| formula | space group | system | method | result | expt. |
|---|---|---|---|---|---|
| Cu2B2O5 | P-1, no. 2 | - | r2SCAN meta-GGA | formation energy per atom -1.7 eV atom⁻¹ | - |
| YCuGa | Imm2, no. 44 | element: H | r2SCAN meta-GGA | average H binding energy at interstitial sites 0.40 eV atom⁻¹; volumetric swelling on hydrogen uptake 2.3 %; incorporated H content x (atoms/f.u.) 0.5; ΔE vs. competing phases (H-filled host) 36 meV atom⁻¹ | - |
| Li2SrAs2 | P21/m, no. 11 | - | HSEsol | net magnetization 0.0 μB per atom | - |
| AgMnTeI | Cc | - | r2SCAN meta-GGA | formation energy per atom -0.4 eV atom⁻¹ | - |
| BaZn(CO3)2 | P63/m, no. 176 | - | r2SCAN meta-GGA | theoretical band-gap energy 4.5 eV | - |
| VF3 | R-3c, no. 167 | - | r2SCAN meta-GGA | formation energy per atom -3.3 eV atom⁻¹ | formation enthalpy -1263 kJ/mol (quoted experimental enthalpy) |
| FeSb2 | Pnnm, no. 58 | - | r2SCAN meta-GGA | theoretical density 7.84 g cm⁻³; E_hull (compound itself excluded from the hull) 72 meV atom⁻¹; E_coh 3.18 eV atom⁻¹; D(E_F) 0.20 per eV per atom | density 8.154 g/cm³ (loellingite, 298 K) |
| TiV2Cl6 | C2/m, no. 12 | - | r2SCAN+rVV10 | net magnetization 0.0 μB per atom | - |